Ga₂TeS in P-6m2, No. 187, (0001)-plane biaxial strain: +0.75%
functional: PBE+D3(BJ)
remark: without LO-TO splitting
highest phonon wavenumber at q = 0 (without LO–TO splitting): 302 1/cm

NaZnAs in P4/nmm
functional: PBEsol
remark: without LO-TO splitting
highest phonon wavenumber at q = 0 (without LO–TO splitting): 226 1/cm

B1 niobium(IV) carbide, ε_biax = -2.4% in the (001) plane, all other strains zero
functional: PET-OMat-S (machine-learned potential)
remark: without LO-TO splitting
highest phonon wavenumber at q = 0 (without LO–TO splitting): 563 1/cm
experimental value: unstrained NbC (Fm-3m): zone-centre TO phonon = 17 THz, or 567 cm⁻¹ (zone-centre optical mode, TO and LO not distinguished)

HfZrO₄ (hafnium zirconate) in R-3m, No. 166, at a pressure of 1.5 GPa
functional: r2SCAN
remark: without LO-TO splitting
highest phonon wavenumber at q = 0 (without LO–TO splitting): 605 1/cm

ScAl3O6 in Cm
functional: MACE-MPA-0+D3(BJ) (machine-learned potential)
remark: without LO-TO splitting
highest phonon wavenumber at q = 0 (without LO–TO splitting): 908 1/cm

W2Mo2S5Se3 in P3m1, +3.6% biaxial strain in the (0001) plane
functional: r2SCAN+D3(BJ)
remark: without LO-TO splitting
highest phonon wavenumber at q = 0 (without LO–TO splitting): 431 1/cm

brizziite (sodium metaantimonate), ε_biax = +2.4% in the (0001) plane, all other strains zero
functional: PBE
remark: without LO-TO splitting
highest phonon wavenumber at q = 0 (without LO–TO splitting): 599 1/cm

InGa₃Al₂P₆ in P-4m2, No. 115
functional: GFN1-xTB (tight binding)
remark: without LO-TO splitting
highest phonon wavenumber at q = 0 (without LO–TO splitting): 399 1/cm

Ge₅C₃ in P-43m, No. 215
functional: PET-OMat-S (machine-learned potential)
remark: without LO-TO splitting
highest phonon wavenumber at q = 0 (without LO–TO splitting): 596 1/cm

GeSi₄C₅ in Cm, No. 8
functional: PET-MAD-S 1.6 (machine-learned potential)
remark: without LO-TO splitting
highest phonon wavenumber at q = 0 (without LO–TO splitting): 852 1/cm

Eu2HgAl in Fm-3m
functional: PET-OMat-S (machine-learned potential)
remark: without LO-TO splitting
highest phonon wavenumber at q = 0 (without LO–TO splitting): 162 1/cm

MgCuO2 in P-6m2
functional: PBEsol
remark: without LO-TO splitting
highest phonon wavenumber at q = 0 (without LO–TO splitting): 532 1/cm

Tl₃AsSe₃ (thallium arsenic selenide) in R3m, No. 160, (10-10)-plane biaxial strain: -2%
functional: PBE
remark: without LO-TO splitting
highest phonon wavenumber at q = 0 (without LO–TO splitting): 231 1/cm

CdHgZnS3 in P3m1, -3.6% biaxial strain in the (0001) plane, other dimensions held
functional: PBEsol
remark: without LO-TO splitting
highest phonon wavenumber at q = 0 (without LO–TO splitting): 359 1/cm

TaNb2C3 in P2/m
functional: PET-OMat-S (machine-learned potential)
remark: without LO-TO splitting
highest phonon wavenumber at q = 0 (without LO–TO splitting): 616 1/cm

zinc-blende GeC in F-43m, -2.25% biaxial strain in the (110) plane
functional: PBEsol
remark: without LO-TO splitting
highest phonon wavenumber at q = 0 (without LO–TO splitting): 700 1/cm

Sc₇AlN₈ in Cmmm, No. 65
functional: PET-OMAD-S (machine-learned potential)
remark: without LO-TO splitting
highest phonon wavenumber at q = 0 (without LO–TO splitting): 675 1/cm

Ba₂ZrSnO₆ in Fm-3m, No. 225, shear strain of +2.4% between the [001] and [110] directions
functional: PBEsol
remark: without LO-TO splitting
highest phonon wavenumber at q = 0 (without LO–TO splitting): 770 1/cm

Li₂LaNdO₄ in I-4m2, No. 119
functional: MACE-MPA-0 (machine-learned potential)
remark: without LO-TO splitting
highest phonon wavenumber at q = 0 (without LO–TO splitting): 443 1/cm

In₃GaN₃As in P3m1, No. 156, shear strain of +4.5% between the [0001] and [11-20] directions
functional: GFN1-xTB (tight binding)
remark: without LO-TO splitting
highest phonon wavenumber at q = 0 (without LO–TO splitting): 449 1/cm

ZrTi₂VSi₄ in Pmm2, No. 25
functional: PBEsol
remark: without LO-TO splitting
highest phonon wavenumber at q = 0 (without LO–TO splitting): 419 1/cm

D019 trititanium aluminide, shear strain of +3.6% between the [0001] and [1-100] directions
functional: PBEsol
remark: without LO-TO splitting
highest phonon wavenumber at q = 0 (without LO–TO splitting): 323 1/cm

LuAg₂ in I4/mmm, No. 139
functional: PBE
remark: without LO-TO splitting
highest phonon wavenumber at q = 0 (without LO–TO splitting): 132 1/cm

zinc blende ZnO
functional: CHGNet 0.3.0 (machine-learned potential)
remark: without LO-TO splitting
highest phonon wavenumber at q = 0 (without LO–TO splitting): 336 1/cm
experimental value: ZnO (P63mc): highest zone-centre phonon = 551.7 cm⁻¹ (single crystal, 10 K, inelastic neutron scattering)

cubic diamond (carbon)
functional: GFN1-xTB (tight binding)
remark: without LO-TO splitting
highest phonon wavenumber at q = 0 (without LO–TO splitting): 1320 1/cm
experimental value: highest zone-centre phonon = 1331 cm⁻¹ (diamond, Raman)

Zn₂SSe in P-4m2, No. 115
functional: PBE
remark: without LO-TO splitting
highest phonon wavenumber at q = 0 (without LO–TO splitting): 270 1/cm

Ta₂W₂C₃N in Fmm2, No. 42
functional: MACE-MPA-0 (machine-learned potential)
remark: without LO-TO splitting
highest phonon wavenumber at q = 0 (without LO–TO splitting): 597 1/cm

BaCa₂Sn₃O₉ in P4/mmm, No. 123
functional: MACE-MPA-0 (machine-learned potential)
remark: without LO-TO splitting
highest phonon wavenumber at q = 0 (without LO–TO splitting): 767 1/cm

hexagonal lanthanum(III) oxide
functional: PBE+D3(BJ)-ATM
remark: without LO-TO splitting
highest phonon wavenumber at q = 0 (without LO–TO splitting): 434 1/cm
experimental value: highest zone-centre phonon = 408 cm⁻¹ (single crystal, Raman spectroscopy)

HfN in Fm-3m, on the lattice of TiN
functional: PET-OMat-S (machine-learned potential)
remark: without LO-TO splitting
highest phonon wavenumber at q = 0 (without LO–TO splitting): 658 1/cm

PbAl₂TiO₆ in I-42m, No. 121
functional: SevenNet-l3i5 (machine-learned potential)
remark: without LO-TO splitting
highest phonon wavenumber at q = 0 (without LO–TO splitting): 758 1/cm

Cd₃SSeTe in P3m1, No. 156
functional: MACE-MPA-0 (machine-learned potential)
remark: without LO-TO splitting
highest phonon wavenumber at q = 0 (without LO–TO splitting): 243 1/cm